With DFT-PBEsol, we obtain for NbCoCu (space group Imma) (-0.8% biaxial strain in the (001) plane) a DOS near E_F (about ±0.2 eV) of 1.276 states/eV per atom, a spin polarisation near the Fermi level of 4.27 %, a highest spin magnetic moment among all atomic sites of 0.164 μB, a ΔE vs. the undeformed cell of 1.679 meV/atom and a mean in-plane stress σ_∥ (positive = tensile) of -2.595 GPa.
With DFT-PBE, we obtain for LiGaF₄ (space group P-43m, #215) (remark: doubtful) a hole effective mass (harmonic mean over directions) of 2.716 mₑ.
Calculations on alpha-GeTe (space group R3m) with HSE06@PBE yield a calculated E_g (direct) of 0.684 eV.
With DFT-r2SCAN, we obtain for LiPt (space group Pm-3m, #221) a DOS near E_F (about ±0.2 eV) of 0.325 states/eV per atom, a mean magnitude of the group velocity on the Fermi surface of 10.89 10⁵ m/s, an arithmetic mean of the Voigt and Reuss shear moduli of 48.21 GPa, a Hill-averaged Young's modulus of 127.8 GPa, an elastic stiffness coefficient c11 of 157.7 GPa and an elastic stiffness coefficient c12 of 104.6 GPa.
Calculations on rock-salt SrO (space group Fm-3m, #225) with DFT-PBE (remark: without LO-TO splitting) yield a highest Γ-point phonon frequency of 193 cm⁻¹. In experiments on it, the highest zone-centre phonon is 224.2 cm⁻¹ (TO mode).
Calculations on a sheet of Bi₅SbTe₉ (under an in-plane biaxial strain of -0.5%) with r²SCAN+rVV10 yield an electron effective mass m* of 0.11 mₑ.
With DFT-PBEsol, we obtain for Bi₂AuCuS₄ (space group Pm, #6) ((001) biaxial strain, ε = +0.75%) a unit-cell edge length a of 6.433 Å, a cell length b of 4.031 Å, a length of lattice vector c of 6.927 Å, a mass per unit volume of 7.458 g cm⁻³, a mean NN distance of 2.459 Å and a minimum distance from Bi to its nearest neighbors of 2.741 Å.
Calculations on WMo3S8 (space group Cm) (+1.5% uniaxial strain along [001]) with GFN1-xTB (tight binding) (remark: doubtful: it relaxed to a cell whose proportions differ from the given one's by over 8%) yield a ΔE vs. the undeformed cell of 1.792 meV/atom and a uniaxial stress σ (positive in tension) of 2.163 GPa.
Calculations on CdSSe₄ (space group Pmn2₁, #31) (+1.6% strain along [100], no Poisson relaxation) with r²SCAN+D3(BJ) yield a mean NN distance of 2.349 Å, a minimum distance from Se to its nearest neighbors of 2.138 Å and a maximum first-shell Se–neighbour separation r_max of 2.935 Å.
Calculations on ordered Ba₀.₅Ca₀.₅TiO₃ (space group P4mm, #99) (with the lattice vectors of BaSrTi₂O₆) with DFT-PBE yield a wavenumber of the lowest-lying optical phonon at the Brillouin zone centre (negative if imaginary) of -103.8 cm⁻¹, an average ε_∞ of 5.801, a directionally averaged long-wavelength refractive index of 2.409 and a birefringence (n_e − n_o) of -0.158.
With DFT-PBEsol, we obtain for Si2GeO6 (space group C222) an electron effective mass m* of 0.54 mₑ.
Calculations on La2PtAlSn2 (space group Imm2) (+0.8% biaxial strain in the (001) plane) with SevenNet-l3i5 (machine-learned potential) yield a ΔE vs. the undeformed cell of 0.758 meV/atom and a mean in-plane stress σ_∥ (positive = tensile) of 0.551 GPa.
Calculations on CrNbO₄ (space group I-4m2, #119) ((110) biaxial strain, ε = +1%) with r²SCAN+rVV10 yield a net magnetization of 0.50 Bohr magnetons per atom.
Calculations on WSe3 (space group P-1) with DFT-PBEsol yield an arithmetic mean of the Voigt and Reuss shear moduli of 31.74 GPa, a Hill-averaged Young's modulus of 81.30 GPa, a Hill-averaged Poisson ratio of 0.281, a longitudinal wave velocity of the polycrystalline aggregate of 3.645 km s⁻¹, a transverse elastic wave velocity in the polycrystal of 2.012 km s⁻¹ and a Debye temperature from elastic constants of 237.2 K.
Calculations on GeTi₂O₆ (space group C2, #5) with SevenNet-0 (machine-learned potential) yield a volume per atom of 18.4 Å³ per atom.
Calculations on LiZnAlF6 (space group P312) with HSE06@PBE yield a calculated E_g of 8.32 eV.